At the r2SCAN level, NaAg3Bi2O6 [P-6c2] shows a theoretical VBM–CBM gap of 1.1 eV.
According to HSE06, gamma-silver sulfide iodide has a theoretical VBM–CBM gap of 1.5 eV. Experimentally, Ag3SI (β, Pm-3m) has an optical gap of 1.11 eV (298 K, annealed, photoacoustic spectroscopy).
At the r²SCAN+rVV10 level, K3Tl7Cl10 [Cm] shows a theoretical VBM–CBM gap of 3.2 eV.
At the r2SCAN level, tetragonal Au4Li2S3 [I-42m] shows a theoretical VBM–CBM gap of 1.5 eV.
At the HSE06 level, tetragonal CaN2Ti [P4/nmm] shows a theoretical VBM–CBM gap of 1.9 eV.
At the r²SCAN+U level, AgFe2OF5 [Pmma] shows a theoretical VBM–CBM gap of 2.9 eV.
According to PBE0, BaWO4 [I-4] has a theoretical VBM–CBM gap of 7.3 eV.
According to an optimally tuned hybrid with spin-orbit coupling, cubic F6InK2Li [Fm-3m] has a theoretical VBM–CBM gap of 10.9 eV.
At the HSEsol level, tetragonal As2Cu2Sr [I4/mmm] shows a theoretical VBM–CBM gap of 0.0 eV. In experiments on it, the band gap is 0 eV (a metal, no gap).
At the HSE06 level, BC4N [P3m1] shows a theoretical VBM–CBM gap of 4.2 eV.
At the HSE06 level, monoclinic OsRuTe4 [P21/c] shows a theoretical VBM–CBM gap of 0.6 eV.
At the DD-r²SCANH level, orthorhombic BeCa2P2 [Ibam] shows a theoretical VBM–CBM gap of 1.7 eV.
At the HSE06+D3 level, trigonal OSeZr [P-3m1] shows a theoretical VBM–CBM gap of 1.4 eV.
According to HSE06, monoclinic indium germanate has a theoretical VBM–CBM gap of 3.9 eV. In experiments on it, the band gap is 4.43 eV.
At the r²SCAN+rVV10 level, tetragonal Na2Sr(OH)2S·6H2O [P4mm] shows a theoretical VBM–CBM gap of 3.4 eV.
According to HSE06, tetragonal Ca4LaSbTe4 [I4/m] has a theoretical VBM–CBM gap of 1.2 eV.